{"compound": "rock-salt ZrC", "space_group": "Fm3̄m", "method": "DFT-PBE", "density of states within about 0.2 eV of the Fermi level [states/eV per atom]": 0.153, "mean Fermi velocity [10⁵ m/s]": 5.581, "shear modulus (Hill average) [GPa]": 165.1, "Young's modulus (Hill average) [GPa]": 397.9, "elastic constant C11 [GPa]": 469.6, "elastic constant C12 [GPa]": 102.5, "measured": "shear modulus 178 GPa (B1, 300 K), Young's modulus 410 GPa (cubic), C11 472 GPa (single crystal, 298 K, carbon-deficient, ZrC0.89 to ZrC0.94), C12 98.7 GPa (rock salt, single crystal)"}
{"compound": "MgZn₂O₃", "space_group": "P6₃mc", "system": "at a pressure of 12 GPa", "method": "HSE06@PBE", "calculated band gap [eV]": 3.4, "measured": "MgZn2O3 (alloy, P63mc): band gap 3.99 eV (film, optical transmission)"}
{"compound": "Mn₂BiCl", "space_group": "P3m1", "system": "at a pressure of 1.5 GPa", "method": "DFT-PBE", "remark": "doubtful: differences from other cells or methods may come from unequal k-meshes, smearings or other settings", "largest spin moment on one atom [μB]": 4.047}
{"compound": "ordered InTe₀.₂₅Se₀.₅S₀.₂₅", "space_group": "P3m1", "method": "PBE+D3(BJ)", "lowest optical phonon at the zone centre (negative if imaginary) [cm⁻¹]": 14.67}
{"compound": "HfSi3C4", "space_group": "P3m1", "method": "DFT-PBEsol", "remark": "doubtful: it includes the strain energy of another functional's geometry", "formation energy [eV/atom]": -0.1}
{"compound": "GeSi₂N₄", "space_group": "Imma", "system": "+1.6% (001) biaxial strain", "method": "DFT-PBE", "lowest optical phonon at the zone centre (negative if imaginary) [cm⁻¹]": 168.1}
{"compound": "Zr₂SnC MAX phase", "method": "revTPSS", "remark": "doubtful: it includes the strain energy of another functional's geometry", "formation energy [eV/atom]": -1.0}
{"compound": "ordered Cd₀.₂Mg₀.₈O", "space_group": "I4̄m2", "system": "+0.8% (001) biaxial strain", "method": "DFT-r2SCAN", "electron effective mass [m_e]": 0.40}
{"compound": "GaAl2As3", "space_group": "Imm2", "system": "at 3 GPa", "method": "HSE06@PBE", "calculated band gap [eV]": 2.0}
{"compound": "CoNi₃Si₈", "space_group": "Pmmm", "system": "+2.25% [001]/[100] shear strain", "method": "PET-OMat-S (machine-learned potential)", "energy relative to the unstrained cell [meV/atom]": 0.664, "shear stress [GPa]": 0.695}
{"compound": "CuGaAsCl", "space_group": "I2₁2₁2₁", "method": "MS2", "hole mass (harmonic mean over directions) [m_e]": 0.908}
{"compound": "Al₃PAs₂", "space_group": "Cm", "method": "GFN1-xTB (tight binding)", "bulk modulus [GPa]": 69}